Simulation summary

SevenNet-l3i5 (machine-learned potential) run on tin dioxide (P6222) finished: volume = 23.6 Å³/atom; vs expt.: SnO2 (P42/mnm): volume 11.92 Å³/atom (diffraction)
SCAN run on L12 FeNi3 finished: volume = 10.7 Å³/atom; vs expt.: volume 11.14 Å³/atom (diffraction)
PBEsol run on niobium dioxide (I41/amd) (remark: doubtful) finished: volume = 11.6 Å³/atom; vs expt.: NbO2 (I41/a): volume 11.72 Å³/atom (diffraction)
rev-vdW-DF2 run on 3R-MoSSe (R3m) finished: volume = 19.4 Å³/atom
MACE-MPA-0 (machine-learned potential) run on ε-dititanium nitride (P42/mnm), -0.8% biaxial strain parallel to (001) finished: volume = 12.2 Å³/atom; vs expt.: unstrained Ti2N (P42/mnm): volume 12.37 Å³/atom (diffraction)
PBE+D3(BJ) run on Ga4TeSe3 (P3m1), -1.2% uniaxial strain along [11-20] finished: volume = 25.8 Å³/atom
PBE run on Te2MoO9 (Cmmm) finished: volume = 15.6 Å³/atom
PBE run on Ba2O6SnTi (P4/mmm), +0.5% biaxial strain parallel to (110) finished: volume = 14.0 Å³/atom
r2SCAN run on zinc-blende GeSi finished: volume = 21.3 Å³/atom
SevenNet-l3i5 (machine-learned potential) run on N2NiO6 (Pa-3) finished: volume = 11.9 Å³/atom; vs expt.: volume 10.85 Å³/atom (diffraction)
PBE+D3 run on Sn3Ge8C (Pm) finished: volume = 24.5 Å³/atom
MACE-MPA-0 (machine-learned potential) run on N6Nb5Ta (C2/m) finished: volume = 10.9 Å³/atom
PBEsol run on AuPt (P4/mmm) finished: volume = 15.9 Å³/atom
PBE run on MnP-type vanadium arsenide finished: volume = 15.4 Å³/atom
r2SCAN run on rock-salt magnesium telluride finished: volume = 26.3 Å³/atom; vs expt.: MgTe (P63mc): volume 32.42 Å³/atom (diffraction)
vdW-DF run on AgCs2F6Sb (Fm-3m) finished: volume = 21.3 Å³/atom